First-principles data

Within MS-PBEl, PdNiLaAs$_{2}$ in F222, no. 22 (remark: doubtful: it includes the strain energy of another functional's geometry) is found to have an E$_{mix}$ (ref. LaNi$_{2}$As$_{2}$ and LaPd$_{2}$As$_{2}$, both I4/mmm) of 38.79 meV/atom. Within PBEsol, YSeO$_{3}$F in P2$_{1}$/m, no. 11 (uniaxially strained by +0.75% along [100]) is found to have an E(ε) − E(0) of 0.424 meV/atom and an applied uniaxial stress (σ > 0 for tension) of 1.101 GPa. Within PBEsol, ZnSr$_{2}$Ba in P4mm, no. 99 is found to have a density of states N(E) averaged over approximately E$_{F}$ ± 0.2 eV of 1.029 states/eV per atom, a shear modulus (VRH average) of 11.35 GPa, an E$_{Hill}$ of 27.69 GPa, a stiffness matrix element C11 of 35.84 GPa, a stiffness matrix element C12 of 5.50 GPa and a stiffness matrix element C13 of 9.89 GPa. Within optB88-vdW, TiMo3C2N2 in P-3m1 (remark: doubtful: it includes the strain energy of another functional's geometry) is found to have a ΔE$_{f}$ of -0.54 eV per atom. AgCaAs in P6$_{3}$mc, no. 186 was studied in r2SCAN, where its ΔE$_{f}$ equals -0.87 eV per atom. Zn$_{2}$ScSbS$_{5}$O in P1, no. 1 was studied in PBEsol, where its ΔE$_{f}$ equals -0.91 eV per atom. SnInP in F-43m, no. 216 was studied in PET-OMat-S (machine-learned potential), where its ΔE$_{f}$ equals 0.37 eV per atom. Within PBEsol, InSc$_{3}$O$_{6}$ in R-3, no. 148 is found to have a shear modulus (VRH average) of 71.20 GPa, an E$_{Hill}$ of 187.9 GPa, a stiffness matrix element C11 of 272.0 GPa, a stiffness matrix element C12 of 110.6 GPa and a stiffness matrix element C13 of 136.4 GPa. Within HSE06, ZrLiNaSe$_{3}$ in C2/m, no. 12 (remark: without LO-TO splitting) is found to have a highest Γ-point phonon frequency of 283 cm-1. TeSO6 in R-3 was studied in LDA, where its K$_{0}$ equals 151 GPa. Within r2SCAN, ZnCd$_{2}$Te$_{3}$ in P3m1, no. 156 (+1% biaxial strain in (0001), no Poisson relaxation) is found to have a lowest optical-branch frequency at the BZ center (negative for an imaginary mode) of 28.32 cm-1. Within LDA, AlAg$_{3}$ in P-6m2, no. 187 is found to have a cell volume per atom of 15.8 A^3/atom. Ag$_{2}$BC$_{2}$ in I4/mmm, no. 139 was studied in HSE12, where its stiffness matrix element C33 equals 46.35 GPa, its stiffness matrix element C44 equals 5.44 GPa and its ν (Hill average) equals 0.339. Within MS-PBEl, Ir2InGe in P4/mmm is found to have a density of states N(E) averaged over approximately E$_{F}$ ± 0.2 eV of 0.259 states/eV per atom and an average Fermi velocity of 7.832 10⁵ m/s. Within LDA, zirconium monotelluride in P-6m2, no. 187 is found to have a cell volume per atom of 23.0 A^3/atom. When it is measured, the volume is 23.63 Å³/atom (diffraction). ScIn3GaN5 in R3m was studied in PBEsol, where its directionally averaged hole effective mass (harmonic mean) equals 0.530 m₀, its shear modulus (VRH average) equals 53.78 GPa, its E$_{Hill}$ equals 143.6 GPa, its stiffness matrix element C11 equals 236.0 GPa and its stiffness matrix element C12 equals 105.7 GPa. SrCd2F6 in P-31m was studied in SevenNet-0 (machine-learned potential), where its K$_{0}$ equals 59 GPa. V4AlC2P in P-6m2 was studied in PBEsol, where its ΔE$_{f}$ equals -0.70 eV per atom. Within evGW@r2SCAN, AlBN$_{2}$ in Pc, no. 7 (uniaxial [001] strain of +1.5%, laterally clamped) is found to have a theoretical E$_{g}$^dir of 5.061 eV. Within r2SCAN+rVV10, AlB$_{3}$N$_{4}$ in Pm, no. 6 (uniaxially strained by -1% along [001]) is found to have an E(ε) − E(0) of 1.003 meV/atom and an applied uniaxial stress (σ > 0 for tension) of -3.590 GPa. vacancy-ordered double perovskite Cs2GeCl6 in Fm-3m was studied in evGW+BSE, where its E$_{B}$ of the lowest-lying direct exciton equals 1.811 eV, its lowest dipole-allowed exciton energy equals 5.051 eV and its n at 589 nm including e–h interaction equals 1.646. In the lab, it shows a refractive index of 1.68 (I1_1, at 589 nm). CaCl2-type platinic oxide was studied in HSE06, where its cell volume per atom equals 10.6 A^3/atom. Within WC, CdNaKS$_{2}$ in I-4m2, no. 119 is found to have a theoretical E$_{gap}$ of 1.41 eV. Within HSE06, LaOF in P4/nmm is found to have a theoretical E$_{g}$^dir of 3.798 eV.